wurtzite AlN | LDA | mean atomic volume: 10.2 A^3/atom; vs experimental value: volume 10.43 Å³/atom (diffraction)
indium nitride InN (space group F-43m) | PET-OMat-S (machine-learned potential) | speed of sound (shear waves, polycrystal): 2.886 km s⁻¹ | Debye characteristic temperature from elastic data: 380.1 K; vs experimental value: InN (wurtzite, P63mc): Debye temperature 660 K (calorimetric, calorimetry)